DFT results

PW91 run on tetragonal yttrium dicarbide, -1% [001] uniaxial strain finished: calculated band gap = 0.00 eV [experiment: unstrained YC2 (CaC2 type (C11a), body-centred tetragonal, I4/mmm): band gap = 0 eV (a metal, no gap)]
DFT-PBE run on Zr2MoC (P63/mmc) finished: calculated band gap = 0.00 eV
HSE06@PBE run on ordered Mg0.5Zn0.5O (P4/mmm, no. 123) finished: calculated band gap = 3.50 eV [experiment: Mg0.5Zn0.5O (alloy): band gap = 4.5 eV (film)]
DFT-HSE06 run on BiNaSe2 (R-3m, no. 166) finished: calculated band gap = 1.73 eV
GW (G0W0 from PBE) run on zinc-blende BP (F-43m), at 10 GPa finished: calculated band gap = 1.83 eV [experiment: BP (zinc blende, F-43m) at ambient pressure: band gap = 2.0 eV]
DFT-HSE06 run on tetragonal lead(II) titanate, +1.6% (001) biaxial strain finished: calculated band gap = 2.87 eV
DFT-PBE run on wurtzite CdSe (P63mc), -3% biaxial strain in the (0001) plane finished: calculated band gap = 0.57 eV [experiment: unstrained CdSe (hexagonal, P63mc): band gap = 1.8 eV]
GW (G0W0 from PBEsol) run on zinc-blende boron nitride, under biaxial strain of +2% in the (111) plane, other dimensions fixed finished: calculated band gap = 5.92 eV [experiment: unstrained BN (zincblende, F-43m): band gap = 6.4 eV (300 K)]
DFT-r2SCAN run on W3ZrN4 (Pm-3m, no. 221) finished: calculated band gap = 0.00 eV
PBE0@PBE run on rock-salt lithium bromide finished: calculated band gap = 7.06 eV [experiment: band gap = 7.6 eV]
PBE0@PBE run on diamond cubic Si (Fd-3m) finished: calculated band gap = 1.76 eV [experiment: band gap = 1.11 eV (300 K)]
PBE0@PBE run on zinc-blende gallium monoarsenide, -1% [110] uniaxial strain finished: calculated band gap = 1.91 eV [experiment: unstrained GaAs (zincblende, F-43m): band gap = 1.42 eV (298 K)]
DFT (LDA) run on 3C-carborundum, under biaxial strain of +4.5% in the (110) plane, other dimensions fixed finished: calculated band gap = 1.13 eV [experiment: unstrained SiC (3C, F-43m): band gap = 2.2 eV (bulk)]
DFT (LDA) run on NbTa2TiGe4 (I-4m2, no. 119) finished: calculated band gap = 0.00 eV
DFT-HSE06 run on zinc-blende lithium iodide finished: calculated band gap = 5.50 eV [experiment: LiI (Fm-3m): optical gap = 5.94 eV (lowest exciton peak)]
B3LYP run on zinc-blende aluminium arsenide (F-43m, no. 216), +1% (111) biaxial strain finished: calculated band gap = 2.84 eV [experiment: unstrained AlAs (zincblende, F-43m): band gap = 2.13 eV (300 K)]
DFT-HSE06 run on Al2GaP2As (P3m1, no. 156) finished: calculated band gap = 1.86 eV
DFT-PBEsol run on zirconium boride (P6/mmm, no. 191), using the TiB2 cell parameters finished: calculated band gap = 0.00 eV
vdW-DF2 run on rock-salt zirconium(III) nitride (Fm-3m, no. 225), under uniaxial strain of +1.5% in the [110] direction, other dimensions fixed finished: calculated band gap = 0.00 eV [experiment: unstrained ZrN (NaCl type, Fm-3m): band gap = 0 eV (a metal, no gap)]
DFT-r2SCAN run on zinc-blende silver monoiodide finished: calculated band gap = 1.79 eV [experiment: band gap = 2.8 eV (zincblende)]
PW91 run on ordered In0.5Ga0.5N (P-4m2, no. 115), -2.4% [001] uniaxial strain finished: calculated band gap = 0.26 eV [experiment: In0.5Ga0.5N (alloy, wurtzite, P63mc): band gap = 1.75 eV (film, 295 K, optical absorption)]
DFT-r2SCAN run on Al3Pt2 (P-3m1, no. 164), under an applied pressure of 20 GPa finished: calculated band gap = 0.00 eV
DFT-PBE run on zinc-blende BeS (F-43m) finished: calculated band gap = 3.15 eV [experiment: band gap = 5.5 eV]
HSE06@PBE run on zinc-blende ZnO finished: calculated band gap = 2.45 eV [experiment: band gap = 3.27 eV (zinc blende)]
rev-vdW-DF2 run on TiSiC2 (R3m, no. 160) finished: calculated band gap = 1.26 eV
PBE0@PBE run on rock-salt SrS (Fm-3m), +1.2% biaxial strain in the (001) plane finished: calculated band gap = 4.18 eV [experiment: unstrained SrS (rock salt, Fm-3m): band gap = 4.3 eV (indirect)]
DFT-PBE run on wurtzite zinc monosulfide (P63mc, no. 186), under an applied pressure of 8 GPa finished: calculated band gap = 2.66 eV [experiment: ZnS (2H, P63mc) at ambient pressure: band gap = 3.91 eV (2 K, gap at Gamma)]
DFT (LDA) run on AlTa (P4/mmm, no. 123) finished: calculated band gap = 0.00 eV [experiment: AlTa (phase not stated): band gap = 0 eV (metallic, no gap)]
DFT-PBEsol run on monoclinic Ga2S3 (Cc) (remark: doubtful) finished: calculated band gap = 1.80 eV [experiment: band gap = 3.2 eV]
DFT-PBEsol run on CdAg2 (R-3m, no. 166), using the Ag2In cell parameters finished: calculated band gap = 0.00 eV
DFT-PBE run on zircon-type yttrium(III) phosphate, using the LuPO4 cell parameters finished: calculated band gap = 6.09 eV [experiment: unstrained YPO4 (I41/amd): optical gap = 8.55 eV (powder, 7 K, exciton peak in VUV luminescence excitation spectrum)]
RPBE run on ordered Cd0.5Zn0.5S (P-4m2, no. 115), +2.4% (001) biaxial strain finished: calculated band gap = 1.41 eV